Calculated properties

F6FeMg [R-3], under biaxial strain of +1.6% in the (0001) plane
functional: DFT-HSE06
net magnetic moment: 0.50 μB/atom

F4FeLi [I-4]
functional: HISS
net magnetic moment: 0.83 μB/atom

MnNi2Sc2Sn [P-3m1], in the Sc2MnRu2Sn lattice
functional: DFT-r2SCAN
net magnetic moment: 0.75 μB/atom

GaO8V3 [Cm]
functional: DFT (LDA)
net magnetic moment: 0.17 μB/atom

CeCuGe [P6_3/mmc], under biaxial strain of +1.6% in the (0001) plane
functional: DFT-HSE06
net magnetic moment: 0.34 μB/atom
experiment: unstrained CeCuGe (P63/mmc): saturation moment per atom = 0.4 μB (powder, 4.2 K, magnetization to 35 T extrapolated to zero field)

rhombohedral FeLaO3, uniaxially strained by -2% along [0001]
functional: HSE12
net magnetic moment: 1.00 μB/atom
experiment: unstrained FeLaO3 (orthorhombic perovskite, Pnma): saturation moment per atom = 0.0088 μB (single crystal, in a saturating field, weak ferromagnetic moment of canted antiferromagnet, bulk)

Fe4MgY [F-43m]
functional: DFT-r2SCAN
net magnetic moment: 1.55 μB/atom

Fr2MoOI5 [I4mm], -4.5% uniaxial strain along [110], other dimensions held
functional: PBEsol+U
remark: not the ground state
net magnetic moment: 0.11 μB/atom

Ga2NiRh3 [P-3m1], +2.25% shear deformation between [0001] and [11-20]
functional: DFT-PBEsol
remark: doubtful: two programs disagree under PBEsol
net magnetic moment: 0.15 μB/atom

Co2NNiZn [P4/mmm]
functional: r²SCAN+rVV10
net magnetic moment: 0.62 μB/atom

CoNi4Pd [Cmmm], under biaxial strain of +1.5% in the (001) plane
functional: HISS
remark: doubtful: the cell isn't fully relaxed
net magnetic moment: 1.01 μB/atom

BFe [Cmcm], under biaxial strain of -1.2% in the (001) plane
functional: DFT-r2SCAN
net magnetic moment: 0.94 μB/atom
experiment: BFe (Pnma): net moment = 0.55 μB/atom (from magnetic isotherms, on a polycrystal)

Co5NiAl2 [I4/mmm]
functional: r²SCAN+rVV10
net magnetic moment: 0.93 μB/atom

Fe2Ge [P6_3/mmc]
functional: DFT-PBEsol
net magnetic moment: 1.14 μB/atom

ilmenite-type MnGeO3 [R-3]
functional: DFT-r2SCAN
net magnetic moment: 0.00 μB/atom

Li3O4U [I4/mmm], uniaxially strained by +1% along [100]
functional: PBEsol+SOC
net magnetic moment: 0.10 μB/atom

BeHgMnSe3 [Imm2]
functional: DFT-HSE06
remark: not the ground state
net magnetic moment: 0.83 μB/atom

Co2Si [Fm-3m]
functional: optB86b-vdW
remark: doubtful
net magnetic moment: 0.10 μB/atom

Al3CoCr2 [P4/mmm]
functional: DFT (LDA)
remark: not the ground state
net magnetic moment: 0.86 μB/atom

Ba2OsBiO6 [R-3], +0.75% uniaxial strain along [1-100]
functional: B3LYP
remark: not the ground state
net magnetic moment: 0.30 μB/atom

MnO6Pd2Pt [Cmmm]
functional: AM05
net magnetic moment: 0.44 μB/atom

Au4HfMn [C2/m], +1.5% shear deformation between [010] and [100]
functional: DFT-r2SCAN
net magnetic moment: 0.74 μB/atom

MnRh2Ga [Fm-3m], +1.5% uniaxial strain along [001], other dimensions held
functional: HSEsol
net magnetic moment: 1.18 μB/atom

FePtRhV [Pmmm], +1% uniaxial deformation along [001], cell otherwise fixed
functional: r²SCAN+rVV10
remark: doubtful
net magnetic moment: 0.42 μB/atom